First-principles data

La2Sn2Sr [P4/mbm, no. 127] | r2SCAN+SOC | volume: 35 Å³/atom
BaNaNb2O6 [P4/mmm, no. 123] | PBEsol | volume: 13 Å³/atom
CdS2SeZn2 [Cmc21, no. 36] | PBEsol | volume: 22 Å³/atom
MgRhScZn [F-43m, no. 216] | PBEsol | volume: 16 Å³/atom
PtS [Fm-3m, no. 225] | SevenNet-l3i5 (machine-learned potential) | volume: 17 Å³/atom; vs experiment: PtS (P42/mmc): volume 18.36 Å³/atom (diffraction)
Cd2SeTe [P4/nmm] | PBEsol | volume: 25 Å³/atom
MgRh2Si [Fm-3m, no. 225] | r²SCAN | volume: 13 Å³/atom
Hf2TaTe6 [C2/m, no. 12] | rev-vdW-DF2 | volume: 29 Å³/atom